Calculated properties

Formula & Symmetry & System & Method & Remark & Result & experimental value \\
\hline
InAlO3 & I4/mcm, No. 140 & - & LDA & - & volume 10 Å3/atom & - \\
GeGa2Te4 & I-4m2, No. 119 & at 4 GPa & MACE-MPA-0 (machine-learned potential) & - & volume 26 Å3/atom & - \\
ordered CsPbCl1.5I1.5 & P-4m2, No. 115 & - & PET-MAD-S 1.6 (machine-learned potential) & without LO-TO splitting & highest-frequency Γ mode without LO–TO splitting 219 cm^-1 & - \\
Bi3AlO6 & R3, No. 146 & - & SevenNet-l3i5 (machine-learned potential) & - & volume 14 Å3/atom & - \\
zinc-blende gallium nitride & - & - & PBE+D3(BJ) & - & density ρ 6.029 g/cm3; mean nearest-neighbor separation 1.957 Å; lattice parameter a 4.518 Å; d_min(Ga–any atom) 1.957 Å & density = 6.095 g/cm³ (zincblende), a = 4.52 Å (β) \\
Zn7S4Se3 & R3m & - & Stillinger-Weber (force field) & - & volume 21 Å3/atom & - \\
zinc tungstate & C2/c, No. 15 & - & r2SCAN & doubtful: it includes the strain energy of another functional's geometry & relative energy vs. the P2/c polymorph 58.83 meV per atom & - \\
Mg2AsI & R3m & +3% biaxial strain in the (0001) plane & PET-OMAD-S (machine-learned potential) & without LO-TO splitting & highest-frequency Γ mode without LO–TO splitting 335 cm^-1 & - \\
Ga3AsSb2 & P3m1, No. 156 & +1% biaxial strain in the (0001) plane & r2SCAN & - & volume 27 Å3/atom & - \\
Tm & P63/mmc & - & PBE & - & lattice parameter a 3.652 Å; c lattice constant 5.929 Å; density ρ 8.192 g/cm3; mean nearest-neighbor separation 3.638 Å & a = 3.54, c = 5.56 Å (hcp, 298 K), density = 9.33 g/cm³ (298 K, X-ray density) \\
hcp Mg & P63/mmc & at 0.5 GPa & PBE & - & lattice parameter a 3.187 Å; c lattice constant 5.146 Å; density ρ 1.783 g/cm3; mean nearest-neighbor separation 3.163 Å; shortest Mg–X distance (X in the first shell) 3.163 Å; maximum distance from Mg to its first-shell neighbors 3.187 Å & Mg (hcp, P63/mmc) at ambient pressure: a = 3.209, c = 5.209 Å (300 K); Mg (hex, P63/mmc) at ambient pressure: density = 1.74 g/cm³ \\
Pb2BiTaO6 & Amm2, No. 38 & +1.12% shear strain between [001] and [100] & rSCAN & - & hole effective mass (harmonic mean over directions) 0.638 m₀; E_strained − E_unstrained -0.063 meV per atom; shear stress τ -0.088 GPa & - \\
Pb4ZnSnTe6 & P-3m1 & - & PBE & - & volume 33 Å3/atom & - \\
ordered Sc0.75In0.25N & R-3m, No. 166 & at 10 GPa & PBEsol & - & volume 11 Å3/atom & - \\
InSb & P63/mmc & - & LDA & doubtful: it includes the strain energy of another functional's geometry & E_form 0.0 eV atom⁻¹ & InSb (cubic, F-43m): formation enthalpy = -30.5 kJ/mol (298 K) \\
ordered RuGe0.25Si0.75 & R3, No. 146 & - & HSE06 & - & theoretical VBM–CBM gap 0.7 eV & - \\
nevskite (bismuth monoselenide) & P-3m1, No. 164 & -1% biaxial strain in the (0001) plane & PBE+D3(BJ) & - & volume 29 Å3/atom & unstrained BiSe (Fm-3m): volume = 26.87 Å³/atom (diffraction) \\
RhCu3 & Cmmm, No. 65 & -0.75% biaxial strain in the (001) plane & PBEsol & - & lattice parameter a 5.168 Å; unit-cell parameter b 7.087 Å; c lattice constant 2.611 Å; density ρ 10.19 g/cm3; mean nearest-neighbor separation 2.552 Å; shortest Rh–X distance (X in the first shell) 2.552 Å & - \\
CoGa2O4 & Fd-3m & - & TASK & doubtful: the result may have an error that comes from the set-up or the analysis & hole effective mass (harmonic mean over directions) 3.565 m₀ & - \\
α-germanium selenide & - & - & LDA & - & volume 22 Å3/atom & volume = 22.91 Å³/atom (diffraction) \\
Fe2CoNi5 & Pmmm & -1.6% biaxial strain in the (100) plane & MEAM (force field) & - & E_strained − E_unstrained 5.216 meV per atom; avg. in-plane stress (+ = tension) -4.732 GPa & - \\
Zn4HfSiO8 & I-4, No. 82 & - & PBEsol & doubtful & hole effective mass (harmonic mean over directions) 3.362 m₀ & - \\
L12 TiPd3 & - & - & PET-OMat-S (machine-learned potential) & - & volume 15 Å3/atom & volume = 13.94 Å³/atom (diffraction) \\
Mo6SnS8 & R-3, No. 148 & +0.8% uniaxial strain along [0001] & PBEsol & - & E_strained − E_unstrained 0.600 meV per atom; uniaxial stress σ (positive in tension) 1.400 GPa & - \\
ordered In0.25Ga0.75P & R3m, No. 160 & - & PBEsol & - & electron effective mass m* 0.12 m₀ & - \\
Ga3AlAs2Bi2 & Cm & - & PBE+D4 & - & volume 27 Å3/atom & - \\
CdPTe3 & C2/m, No. 12 & -4.5% biaxial strain in the (001) plane, other dimensions held & PBE+D3(BJ) & doubtful & E_strained − E_unstrained 34.31 meV per atom & - \\
ordered Ga0.5Al0.5N & P3m1, No. 156 & +6.75% shear strain between [11-20] and [1-100] & LDA & - & theoretical minimum direct band gap 2.784 eV & - \\
CTiO4 & I41/amd & - & rSCAN & doubtful: it includes the strain energy of another functional's geometry & E_form -2.2 eV atom⁻¹ & - \\
silver carbonate & P21/m, No. 11 & -2.4% uniaxial strain along [010], other dimensions held & r2SCAN & doubtful & hole effective mass (harmonic mean over directions) 1.140 m₀ & - \\
SnGe2SiO8 & Cmm2 & - & rigid-ion Morse (force field) & - & bulk elastic modulus 270 GPa & - \\
VCr7N8 & P3m1 & - & PBEsol & - & density ρ 6.896 g/cm3; mean nearest-neighbor separation 1.982 Å; lattice parameter a 5.360 Å; c lattice constant 5.101 Å; avg. NN distance at the Cr site (6 neighbors) 2.005 Å & Cr0.875V0.125N (alloy, Pmmn): density = 6.2 g/cm³ (5 K, X-ray density, diffractometer data) \\